Calculated properties

LiY3Pd2Cd2 in R-3m by PBE → cell length a 4.684 Å, lattice parameter c 30.39 Å, mass per unit volume 6.136 g/cm3, mean distance to the closest neighbouring atom 2.907 Å
Al2InGaO6 in R3, at 6 GPa by PBEsol → cell length a 4.996 Å, lattice parameter c 13.27 Å, mass per unit volume 5.809 g/cm3, mean distance to the closest neighbouring atom 1.906 Å, minimum distance from Al to its nearest neighbors 1.873 Å, d_max from Al to its first coordination shell 1.984 Å
ZrGeO4 in Cmmm, +3% uniaxial strain along [100] by PBEsol → cell length a 6.733 Å, b 6.691 Å, lattice parameter c 3.020 Å, mass per unit volume 5.561 g/cm3, mean distance to the closest neighbouring atom 1.967 Å, minimum distance from O to its nearest neighbors 1.943 Å
RhAl5 in Amm2, +3% uniaxial strain along [010] by PBEsol → cell length a 4.406 Å, b 3.052 Å, lattice parameter c 13.70 Å, mass per unit volume 4.287 g/cm3, mean distance to the closest neighbouring atom 2.659 Å, minimum distance from Al to its nearest neighbors 2.604 Å
Ga2InP3 in P3m1 by r2SCAN → cell length a 3.959 Å, lattice parameter c 9.745 Å, mass per unit volume 4.359 g/cm3, mean distance to the closest neighbouring atom 2.386 Å, minimum distance from In to its nearest neighbors 2.487 Å, d_max from In to its first coordination shell 2.550 Å
BaPbZr2O6 in Pmm2, +1% uniaxial strain along [010] by PBEsol → cell length a 4.159 Å, b 8.408 Å, lattice parameter c 4.189 Å, mass per unit volume 7.061 g/cm3, mean distance to the closest neighbouring atom 2.184 Å, minimum distance from Ba to its nearest neighbors 2.878 Å
HfTiMo2CN3 in P3m1 by PBE → cell length a 2.947 Å, lattice parameter c 11.35 Å, mass per unit volume 9.187 g/cm3, mean distance to the closest neighbouring atom 2.189 Å, minimum distance from Ti to its nearest neighbors 2.163 Å, d_max from Ti to its first coordination shell 2.175 Å
In3Cu5O4 in Pm by PBEsol → cell length a 5.192 Å, b 6.625 Å, lattice parameter c 5.687 Å, mass per unit volume 6.596 g/cm3, mean distance to the closest neighbouring atom 1.947 Å, β (conventional cell) 110.8 degrees
Sn2GeSe6 in P-31m by r2SCAN+D3(BJ) → cell length a 6.497 Å, lattice parameter c 6.217 Å, mass per unit volume 5.728 g/cm3, mean distance to the closest neighbouring atom 2.607 Å, minimum distance from Sn to its nearest neighbors 2.701 Å, d_max from Sn to its first coordination shell 2.701 Å
diamond-structure Si, at 1.5 GPa by LDA → cell length a 5.373 Å, mass per unit volume 2.405 g/cm3, mean distance to the closest neighbouring atom 2.327 Å, average distance from the Si site to its 4 nearest neighbors 2.327 Å; vs experimental value: Si (Fd-3m) at ambient pressure: a = 5.43 Å (298 K), density 2.3 g/cm³ (298 K, rounded value)
1T-NiTe2, -3% uniaxial strain along [0001] by PBE+D3(BJ) → cell length a 3.868 Å, lattice parameter c 4.966 Å, mass per unit volume 8.103 g/cm3, mean distance to the closest neighbouring atom 2.575 Å, minimum distance from Te to its nearest neighbors 2.575 Å, d_max from Te to its first coordination shell 2.575 Å; vs experimental value: unstrained NiTe2 (melonite, P-3m1): density 7.72 g/cm³; unstrained NiTe2 (melonite, cadmium iodide type, P-3m1): a = 3.869, c = 5.308 Å
BaMnSb2 in I4/mmm by PBEsol → cell length a 4.378 Å, lattice parameter c 24.00 Å, mass per unit volume 6.292 g/cm3, mean distance to the closest neighbouring atom 2.996 Å, minimum distance from Mn to its nearest neighbors 2.685 Å, d_max from Mn to its first coordination shell 2.685 Å; vs experimental value: a = 4.53, c = 24.34 Å (diffraction)
SrCa3Zn2N4 in Amm2, +1.5% biaxial strain in the (001) plane by r2SCAN → cell length a 5.250 Å, b 5.259 Å, lattice parameter c 12.54 Å, mass per unit volume 3.785 g/cm3, mean distance to the closest neighbouring atom 2.060 Å, minimum distance from Sr to its nearest neighbors 2.502 Å
shandite Co3InSnS2, +3% biaxial strain in the (11-20) plane by PBE → cell length a 5.404 Å, lattice parameter c 14.03 Å, mass per unit volume 6.815 g/cm3, mean distance to the closest neighbouring atom 2.326 Å, minimum distance from Sn to its nearest neighbors 2.612 Å, d_max from Sn to its first coordination shell 2.702 Å; vs experimental value: unstrained Co3InSnS2 (rhombohedral, R-3m): a = 5.32 Å
SnSSe in P3m1, -2.4% biaxial strain in the (0001) plane by r2SCAN+D3(BJ) → cell length a 3.653 Å, lattice parameter c 30.96 Å, mass per unit volume 5.330 g/cm3, mean distance to the closest neighbouring atom 2.608 Å, minimum distance from Sn to its nearest neighbors 2.568 Å, d_max from Sn to its first coordination shell 2.665 Å
Cu2ZnSnSSe3 in Cm, +2% biaxial strain in the (001) plane by PBEsol → cell length a 8.036 Å, b 8.090 Å, lattice parameter c 6.766 Å, mass per unit volume 5.435 g/cm3, mean distance to the closest neighbouring atom 2.357 Å, minimum distance from Sn to its nearest neighbors 2.489 Å
In2PSb in P3m1 by PBE → cell length a 4.440 Å, lattice parameter c 7.333 Å, mass per unit volume 5.073 g/cm3, mean distance to the closest neighbouring atom 2.662 Å
A15 Ti3Ir in Pm-3n, -1.6% uniaxial strain along [111] by PBE → cell length a 5.019 Å, mass per unit volume 8.825 g/cm3, mean distance to the closest neighbouring atom 2.573 Å, minimum distance from Ti to its nearest neighbors 2.511 Å, d_max from Ti to its first coordination shell 3.108 Å, ⟨ε_⊥⟩ 0.878 %; vs experimental value: unstrained Ti3Ir (A15, Pm-3n): a = 5.012 Å
Fe2PtNi9 in P4/mmm by PBEsol → cell length a 3.531 Å, lattice parameter c 10.54 Å, mass per unit volume 10.55 g/cm3, mean distance to the closest neighbouring atom 2.455 Å, minimum distance from Ni to its nearest neighbors 2.440 Å, d_max from Ni to its first coordination shell 2.563 Å
RbLiF2 in C2/c, +2.4% uniaxial strain along [100] by PBEsol → cell length a 5.926 Å, b 11.06 Å, lattice parameter c 7.723 Å, mass per unit volume 3.444 g/cm3, mean distance to the closest neighbouring atom 2.075 Å, minimum distance from Li to its nearest neighbors 1.822 Å; vs experimental value: RbLiF2 (C2/c): a = 5.83, b = 11.16, c = 7.86 Å (diffraction, on the paper's own axes)
TiNiSi4 in F222 by PBE → cell length a 4.689 Å, b 7.954 Å, lattice parameter c 8.624 Å, mass per unit volume 4.521 g/cm3, mean distance to the closest neighbouring atom 2.539 Å
Mg2CdHg2Te5 in I-4m2, +3% biaxial strain in the (110) plane by LDA → cell length a 4.536 Å, lattice parameter c 32.73 Å, mass per unit volume 5.933 g/cm3, mean distance to the closest neighbouring atom 2.792 Å, minimum distance from Hg to its nearest neighbors 2.808 Å, d_max from Hg to its first coordination shell 2.812 Å
InGa3As3Bi in Amm2, at 1 GPa by PBEsol → cell length a 4.163 Å, b 8.358 Å, lattice parameter c 11.82 Å, mass per unit volume 6.117 g/cm3, mean distance to the closest neighbouring atom 2.490 Å, minimum distance from Ga to its nearest neighbors 2.439 Å
Ba2MgIrO6 in Fm-3m, at 5 GPa by PBE (remark: not the ground state) → cell length a 8.072 Å, mass per unit volume 7.415 g/cm3, mean distance to the closest neighbouring atom 2.147 Å, minimum distance from O to its nearest neighbors 1.955 Å, d_max from O to its first coordination shell 2.081 Å, volume strain ε_V -3.770 %
RbOH in Cmcm, -2% biaxial strain in the (001) plane by PBE → cell length a 4.135 Å, b 12.21 Å, lattice parameter c 4.260 Å, mass per unit volume 3.165 g/cm3, mean distance to the closest neighbouring atom 1.571 Å, minimum distance from Rb to its nearest neighbors 2.766 Å; vs experimental value: unstrained RbOH (B33, Cmcm): density 3.203 g/cm³
Hf9MoMn3P in P6_3/mmc by PBE → cell length a 8.503 Å, lattice parameter c 8.307 Å
GaAl2BN4 in Pmm2 by rev-vdW-DF2 → cell length a 2.992 Å, b 6.840 Å, lattice parameter c 5.281 Å, mass per unit volume 2.927 g/cm3, mean distance to the closest neighbouring atom 1.677 Å, minimum distance from B to its nearest neighbors 1.476 Å
Pb3CdSSe3 in R3m, -2% biaxial strain in the (0001) plane by PBEsol → cell length a 4.118 Å, lattice parameter c 41.91 Å, mass per unit volume 8.117 g/cm3, mean distance to the closest neighbouring atom 2.913 Å, minimum distance from Cd to its nearest neighbors 2.827 Å, d_max from Cd to its first coordination shell 2.828 Å
KLaPdO3 in C2/m by PBE → cell length a 13.50 Å, b 4.002 Å, lattice parameter c 7.626 Å, mass per unit volume 5.557 g/cm3, mean distance to the closest neighbouring atom 2.216 Å, β (conventional cell) 105.4 degrees
Ga3AlAs2Bi2 in Cm by PBE → cell length a 14.23 Å, b 4.311 Å, lattice parameter c 7.483 Å, mass per unit volume 5.903 g/cm3, mean distance to the closest neighbouring atom 2.572 Å, β (conventional cell) 99.90 degrees
Nb3W3Co6Ag in Cm by r2SCAN → cell length a 8.379 Å, b 4.850 Å, lattice parameter c 9.099 Å, mass per unit volume 12.20 g/cm3, mean distance to the closest neighbouring atom 2.457 Å, β (conventional cell) 107.9 degrees
Cd2PH in P-6m2, at 6 GPa by r2SCAN → cell length a 4.228 Å, lattice parameter c 4.953 Å, mass per unit volume 5.561 g/cm3, mean distance to the closest neighbouring atom 2.441 Å, average distance from the Cd site to its 5 nearest neighbors 2.455 Å